First-principles data

1. antifluorite Mg₂Pb, uniaxial strain ∥ [110]: +2%: PBE (remark: without LO-TO splitting) highest-frequency Γ mode without LO–TO splitting 197 cm^-1
2. TiZrC2 (space group P4/mmm): PBE formation energy per atom -0.82 eV atom⁻¹
3. GaZn (space group No. 123): LDA density of states within about 0.2 eV of the Fermi energy 0.373 states/eV per atom
4. CdSiSeTe₂, two-dimensional crystal: PBE (remark: doubtful) workfunction 4.67 eV
5. TiCo₂Ta (space group No. 123): rSCAN (remark: not the ground state; doubtful) volume 13.9 Å³ per atom
6. CsAlH4 (space group I-4m2): MACE-MPA-0 (machine-learned potential) lowest ω_opt(Γ) (< 0 if imaginary) -199.0 cm^-1
7. NiCo₂Te₄ (space group No. 227): PBEsol volume 20.3 Å³ per atom
8. CaGaGeH (space group No. 156): LDA volume 16.3 Å³ per atom; vs experimental value: volume 17.90 Å³/atom (diffraction)
9. HfZr5N6 (space group Pmmm): PET-OMat-S (machine-learned potential) lowest ω_opt(Γ) (< 0 if imaginary) 101.0 cm^-1
10. 2H-AgGaO₂: LDA volumetric mass density 7.532 g/cm^3, mean nearest-neighbour distance 1.997 Å, cell length a 2.955 Å, lattice parameter c 12.22 Å, mean distance between the silver site and the 2 closest atoms 2.054 Å
11. ordered Cd₀.₂₅Mg₀.₇₅O (space group No. 8): PBE0@PBE calculated smallest valence-to-conduction band gap at the same k-point 3.967 eV
12. ZrGeSiO6 (space group P2), at 10 GPa: r2SCAN largest O–ligand distance in the first coordination shell 1.921 Å, volumetric strain -9.945 %
13. InAl3O6 (space group R3): PBEsol GH 116.6 GPa, Hill Young's modulus EH 296.0 GPa, elastic stiffness c11 407.7 GPa, elastic stiffness c12 160.3 GPa, elastic stiffness c13 111.7 GPa
14. NaBiSe₂ (space group No. 166): r2SCAN calculated band gap Eg 1.47 eV
15. HfZrVN₃ (space group No. 156): LDA (remark: doubtful: it includes the strain energy of another functional's geometry) formation energy per atom -1.83 eV atom⁻¹
16. Y₂PdInPb₄ (space group No. 123): LAK (remark: doubtful: it includes the strain energy of another functional's geometry) formation energy per atom -0.27 eV atom⁻¹
17. Al₅InGa₂Sb₂As₆ (space group No. 6), uniaxial strain ∥ [010]: -1%: r2SCAN+rVV10 harmonic mean of the directional hole effective masses 0.292 m_e
18. Ti2Nb2CN3 (space group Pmmm), +1% uniaxial strain along [010]: PET-OMAD-S (machine-learned potential) volume 10.2 Å³ per atom
19. MnFe₂Ni₃ (space group No. 10): PBEsol net magnetic moment μ 1.47 μ_B/atom
20. Ni₂Cu₃ (space group No. 12): PBEsol calculated band gap Eg 0.00 eV
21. Cu2Zn3O5 (space group R3m): PBE net magnetic moment μ 0.06 μ_B/atom
22. InP (space group P63mc), on the lattice of InAs: CHGNet 0.3.0 (machine-learned potential) elastic stiffness c44 14.06 GPa, Poisson's ratio (Hill) 0.311, polycrystalline P-wave velocity 3.485 km s⁻¹, isotropic aggregate VS 1.825 km s⁻¹, Debye temperature ΘD from the average sound velocity 196.1 K; vs experimental value: InP (zincblende, F-43m): Poisson's ratio 0.369 (300 K, stress and strain within {111} plane; derived from measured elastic constants, ultrasonic wave velocity); unstrained InP (F-43m): longitudinal speed of sound 5.13 km/s; unstrained InP (cubic, F-43m): Debye temperature 420 K (300 K); unstrained InP (zincblende, F-43m): transverse speed of sound 3.103 km/s (300 K, one of two shear modes)
23. CdAlGaTe₄ (space group No. 82): r2SCAN electron band mass 0.56 m_e
24. MnSb (space group No. 194), initial structure: wurtzite: PBEsol volume 24.7 Å³ per atom; vs experimental value: volume 21.26 Å³/atom (diffraction)
25. Ba₂ZrTiO₆ (space group No. 25), +1% (001) biaxial strain: WC E(ε) − E(0) 2.969 meV/atom, avg. in-plane stress (+ = tension) 3.343 GPa
26. ordered In₀.₂₅Ga₀.₇₅Se (space group No. 156): r2SCAN+D3(BJ) calculated band gap Eg 0.98 eV
27. YNbO₄ (space group No. 13), initial space group Pc: PBEsol shortest interatomic distance involving Nb 1.858 Å
28. half-Heusler TiNiSi: PBEsol harmonic mean of the directional hole effective masses 1.148 m_e, GH 100.1 GPa, Hill Young's modulus EH 251.1 GPa, elastic stiffness c11 288.3 GPa, elastic stiffness c12 111.5 GPa
29. ordered PbS₀.₃₇₅Se₀.₆₂₅ (space group No. 10): r2SCAN volume 28.4 Å³ per atom
30. Sn4SeTe3 (space group P4/mmm), -4.5% biaxial strain in the (001) plane: PBE E(ε) − E(0) 56.91 meV/atom, avg. in-plane stress (+ = tension) -7.184 GPa
31. PtAgIr₃ (space group No. 160): r2SCAN+rVV10 density of states within about 0.2 eV of the Fermi energy 1.143 states/eV per atom
32. In₃ScO₆ (space group No. 146): PBE calculated smallest valence-to-conduction band gap at the same k-point 2.121 eV